Calculated properties

According to DFT (r2SCAN), intermetallic BaSr₂Mg (space group P4mm) has an atomic volume of 49.4 Å3/atom.
According to r²SCAN+rVV10, Ce₄C₂IBr₄ (space group C2/m) has an atomic volume of 28.2 Å3/atom.
At the r²SCAN+rVV10 level, C₃₂H₃₄Cl₄O₆W₂ (space group P-1) shows an atomic volume of 10.8 Å3/atom.
At the r²SCAN+rVV10 level, cesium lithium rhodium iodide (Cs₂LiRhI₆) (space group P-3m1) shows an atomic volume of 37.7 Å3/atom.
At the r²SCAN+rVV10 level, cesium strontium gallium selenide (CsSrGaSe₃) (space group Cmcm) shows an atomic volume of 33.2 Å3/atom.
According to DFT (r2SCAN), barium cobalt palladium nitride (Ba₂CoPdN) (space group P4/mmm) has an atomic volume of 23.3 Å3/atom.
At the DFT (r2SCAN) level, vanadium germanide (V₆Ge₅) (space group Ibam) shows an atomic volume of 14.3 Å3/atom.
According to DFT (r2SCAN), ThCr2Si2-type SmCo₂P₂ has an atomic volume of 14.2 Å3/atom.
At the r²SCAN+U level, YCrSnO6 (space group Cc) shows an atomic volume of 12.3 Å3/atom.
According to r²SCAN+U, strontium copper fluoride (Sr₂CuF₆) (space group Pba2) has an atomic volume of 15.0 Å3/atom. Experiment gives Sr2CuF6 (Cmce) a volume of 14.88 Å³/atom (diffraction).
At the DFT (r2SCAN) level, K3CdF7 (space group Cm) shows an atomic volume of 18.4 Å3/atom.
At the DFT (r2SCAN) level, KNa2HgF8 (space group P2/m) shows an atomic volume of 15.6 Å3/atom.